First-principles data

the (0001) AgSbP2Te6 surface [R-3] was studied in r²SCAN+rVV10, where its γ_surf equals 0.15 J/m².
Within r²SCAN, the (210) Sr6SnO8 surface [Fm-3m] is found to have a γ_surf of 0.99 J/m².
Ga4SnSb2Se [I-4] was studied in HSE06, where its calculated smallest direct band-gap energy E_g,dir equals 0.50 eV.
Within HSE06, AlGeSe3 [R-3] is found to have a calculated smallest direct band-gap energy E_g,dir of 2.59 eV.
Within r²SCAN, GaCrTeO6 [P4_2nm] is found to have an average volume per atom of 10.4 Å3/atom.
BiScO4 [P2/c] was studied in r²SCAN, where its magnetic moment equals 0.00 Bohr magnetons per atom.
the (001) Ag2SiS3 surface [P2_1/c] was studied in r²SCAN, where its ionization potential equals 5.72 eV.
Within r²SCAN+rVV10, the (0001) 2H-molybdenum(IV) selenide surface [P6_3/mmc] is found to have an electron affinity at the semilocal level of 4.19 eV and a semi-local DFT ionization potential (IP) of 5.18 eV.
Zr4NbC4 [I4/m] was studied in PBEsol, where its average volume per atom equals 13.7 Å3/atom.
the (310) Y8C3O2 surface [C2/m] was studied in r²SCAN, where its work function equals 2.70 eV.
Within r²SCAN, Dy2CuAl3 [R-3m] is found to have an average volume per atom of 19.0 Å3/atom.
MgBeSn2P4 [I-4] was studied in r²SCAN, where its G equals 39 GPa and its Young modulus equals 99 GPa.
Within r²SCAN, GdNiGa2 [Cmcm] is found to have a G of 49 GPa and a Young modulus of 125 GPa.
Within the study of a defect in DD-RSH-CAM (with r²SCAN's lattice and size correction), C in an interstitial position (C_i) in ordered Hg0.5Cd0.25Zn0.25S [I-42m] is found to have a DD-RSH-CAM donor transition level below the conduction band minimum of 0.08 eV.
Ti2GeO6 [Ibam] was studied in r²SCAN, where its average volume per atom equals 17.2 Å3/atom.
The (114) surface of NiZnAl4 [I4/mcm] (no spin) was studied in r²SCAN, where its work function equals 4.37 eV.
Within DD-r²SCANH with spin-orbit coupling, Ag2PbGeS4 [Ama2] is found to have a calculated bandgap energy of 2.02 eV. Experiment gives Ag2PbGeS4 (Ama2) a band gap of 1.82 eV (absorption onset).
Within r²SCAN, Sr3Pt [P6_322] is found to have an average volume per atom of 42.5 Å3/atom.
scandium sesquioxide [R-3c] was studied in SCAN, where its average volume per atom equals 11.6 Å3/atom. As measured, Sc2O3 (Ia-3) has a volume of 11.89 Å³/atom (296 K, diffraction).
Within r²SCANh, Sr24Ge7SiO40 [Imm2] is found to have an average volume per atom of 14.6 Å3/atom.
Within r²SCAN+rVV10, YRuGa3 [Pm-3m] is found to have a bulk modulus of 125 GPa.
CuSbSe [Pmn2_1] was studied in r²SCAN, where its G equals 22 GPa and its Young modulus equals 60 GPa.
Within r²SCAN+rVV10, CsCl-type ThBi is found to have an average volume per atom of 30.4 Å3/atom.
Within r²SCAN, NaNd(SO4)2 [P-1] is found to have a ΔH_f of -2.24 eV per atom.